tetragonal Ru2Si3: calculated and measured properties

Lattice constant c: calculated: DFT-PBEsol 8.845 Å; DFT (r2SCAN) 8.864 Å | lab: 8.823 Å (diffraction)
Volume: calculated: SevenNet-l3i5 (machine-learned potential) 14.02 Å³/atom; DFT-PBE 14.14 Å³/atom; DFT-PBEsol 13.63 Å³/atom; hybrid DFT (HSE06) 13.53 Å³/atom; r²SCAN+rVV10 13.67 Å³/atom; PET-OMat-S (machine-learned potential) 13.97 Å³/atom; PET-MAD-S 1.6 (machine-learned potential) 13.79 Å³/atom; MACE-MPA-0 (machine-learned potential) 13.89 Å³/atom; DFT (r2SCAN) 13.74 Å³/atom; PET-MAD-S 1.6+D3(BJ) (machine-learned potential) 13.56 Å³/atom; PET-OMat-S+D3(BJ) (machine-learned potential) 13.57 Å³/atom | lab: 13.47 Å³/atom (diffraction)
Lattice constant a: calculated: DFT-PBEsol 5.55 Å; DFT (r2SCAN) 5.572 Å | lab: 5.52 Å (tetragonal); 5.526 Å (diffraction)
Band gap: calculated: MS2 0.48 eV; TPSSh 0.89 eV; DFT-PBEsol 0.37 eV; PBEsol+DMFT 0.36 eV; SCAN+rVV10 0.52 eV; hybrid DFT (HSE06) 0.87 eV; DFT-PBE 0.37 eV; HSE06@PBE 0.80 eV; DFT (r2SCAN) 0.52 eV; r²SCAN+rVV10 0.49 eV; GLLB-SC 0.43 eV; GW (G0W0 from r²SCAN) 0.78 eV; TASK 0.51 eV; WC 0.42 eV | lab: 0.44 eV (high-temperature, thermal gap)
Density: calculated: hybrid DFT (HSE06) 7.03 g/cm³; r²SCAN+rVV10 6.96 g/cm³; DFT (r2SCAN) 6.92 g/cm³; DFT-PBEsol 6.981 g/cm³ | lab: 6.96 g/cm³ (tetragonal, 300 K); 6.93 g/cm³ (tetragonal, X-ray density); 6.83 g/cm³ (tetragonal)